Simulation summary

PrAlO₂S (No. 123) | DFT (PBE) | spin polarisation near the Fermi level: 99.67 % | largest spin moment on one atom: 1.913 μB
Mo₄GaSe₈ (No. 216), (001) plane strained biaxially by -1.6% | DFT (PBEsol) (remark: doubtful: the smearing may have much effect on the result) | spin polarisation near the Fermi level: -18.10 % | largest spin moment on one atom: 0.150 μB
Fe₃CoMnNi (No. 99) | DFT-LDA | spin polarisation near the Fermi level: 2.79 % | largest spin moment on one atom: 1.498 μB
Fe₃CoNi (No. 42), (100) plane strained biaxially by -3.6% | DFT (PBEsol) | spin polarisation near the Fermi level: -40.33 % | largest spin moment on one atom: 2.517 μB | energy relative to the unstrained cell: 8.547 meV/atom | mean in-plane stress, positive in tension: -2.515 GPa
cubic CoZrF₆ | r2SCAN+rVV10 | spin polarisation near the Fermi level: -100 % | largest spin moment on one atom: 2.631 μB
Fe₂CoNi (No. 123) | DFT (PBEsol) (remark: doubtful) | spin polarisation near the Fermi level: -37.44 %
post-perovskite CaIrO₃ | DFT (PBEsol) | spin polarisation near the Fermi level: -7.44 %
CuCo₂O₃ (No. 156), at p = 16 GPa | DFT (PBEsol) (remark: doubtful) | spin polarisation near the Fermi level: -12.09 %
VO₂, ultrathin sheet | DFT (PBEsol) | spin polarisation near the Fermi level: 99.41 %
L21 MnNi₂Si | DFT (PBE) | spin polarisation near the Fermi level: -27.72 % | largest spin moment on one atom: 3.154 μB
Mn7PtPd6 (P4/mmm) | DFT (PBEsol) | spin polarisation near the Fermi level: -28.88 % | largest spin moment on one atom: 3.863 μB
ZrVSe₂Te₂, ultrathin sheet | DFT-LDA | spin polarisation near the Fermi level: 59.16 % | largest spin moment on one atom: 1.092 μB
MnFePtNi (No. 65) | DFT-LDA | spin polarisation near the Fermi level: -4.49 % | largest spin moment on one atom: 2.392 μB
TiYAl2O6 (P-3m1), +6.75% shear strain between [1-100] and [0001] | DFT (PBE) | spin polarisation near the Fermi level: 100 % | largest spin moment on one atom: 0.870 μB | energy relative to the unstrained cell: 19.38 meV/atom | shear stress: 8.210 GPa
NdAuAl₄Ge₂ (No. 166) | DFT (PBE) | spin polarisation near the Fermi level: 69.33 % | largest spin moment on one atom: 3.357 μB
Fe₃Co₃Ni₂ (No. 47) | DFT (PBEsol) (remark: doubtful) | spin polarisation near the Fermi level: -58.43 %
Fe₃GaB (No. 221) | DFT (PBEsol) | spin polarisation near the Fermi level: -70.92 % | largest spin moment on one atom: 1.453 μB
FeBr₂, ultrathin sheet, in the unit cell of CuBr₂ | DFT (PBEsol) | spin polarisation near the Fermi level: -99.55 % | largest spin moment on one atom: 3.486 μB
VTe₂, ultrathin sheet, under an in-plane biaxial strain of +1% | DFT-LDA | spin polarisation near the Fermi level: -9.95 % | energy relative to the unstrained cell: 1.314 meV/atom | mean in-plane stress, positive in tension: 0.789 N/m
BaCaVO₄ (No. 107) | DFT (PBE) | spin polarisation near the Fermi level: 85.43 % | largest spin moment on one atom: 0.899 μB
Fe₃Si (No. 223) | TPSS | spin polarisation near the Fermi level: -13.55 % | largest spin moment on one atom: 2.234 μB [observed: Fe3Si (DO3 ordered, Fm-3m): ordered moment 1.35 μB (for Fe, polarized neutron diffraction)]
Mn₂Sb (No. 129), [001], [110] shear strain component = +2.25% | DFT (PBEsol) (remark: not the ground state; doubtful) | spin polarisation near the Fermi level: -12.34 %
MgCuZn₄O₆ (No. 156), +3% (0001) biaxial strain, out-of-plane dimension fixed | DFT (PBE) (remark: doubtful) | spin polarisation near the Fermi level: -38.95 % | largest spin moment on one atom: 0.357 μB
CePd₂Ga₂ (No. 129), (110) plane strained biaxially by +1.5% | DFT (PBEsol) | spin polarisation near the Fermi level: 47.79 % | largest spin moment on one atom: 0.578 μB | energy relative to the unstrained cell: 1.364 meV/atom | mean in-plane stress, positive in tension: 1.225 GPa
Fe2Co3Ni3 (P-4m2), +1% biaxial strain in the (001) plane | DFT-LDA | spin polarisation near the Fermi level: -30.51 % | largest spin moment on one atom: 2.578 μB | energy relative to the unstrained cell: 1.599 meV/atom | mean in-plane stress, positive in tension: 2.773 GPa
L12 Fe₃Ni | DFT (PBEsol) (remark: doubtful) | spin polarisation near the Fermi level: -15.45 % | shear modulus (Hill average): 50.52 GPa | Young's modulus (Hill average): 118.2 GPa | elastic constant C11: 77.51 GPa | elastic constant C12: 50.58 GPa | elastic constant C44: 111.9 GPa
VSnSe4, sheet, +2% uniaxial strain in its plane, at right angles to a shortest lattice vector, other dimensions held | DFT (r2SCAN) (remark: doubtful) | spin polarisation near the Fermi level: 63.34 % | largest spin moment on one atom: 1.236 μB
MoZrTaSe₆, ultrathin sheet | DFT (r2SCAN) (remark: doubtful) | spin polarisation near the Fermi level: 14.42 %
HfTaTi₂O₈ (No. 47) | DFT (PBEsol) | spin polarisation near the Fermi level: 24.49 % | largest spin moment on one atom: 0.343 μB
VTaO₄ (No. 65), +2.4% strain applied along the [001] axis | DFT (r2SCAN) | spin polarisation near the Fermi level: 99.37 % | largest spin moment on one atom: 1.570 μB
TiSi₂C₂Sn (No. 156), at p = 4 GPa | vdW-DF (remark: doubtful) | spin polarisation near the Fermi level: 21.66 %
CrMoO₆ (No. 123), in the unit cell of WMoO₆ | DFT (PBE) (remark: doubtful) | spin polarisation near the Fermi level: -49.26 %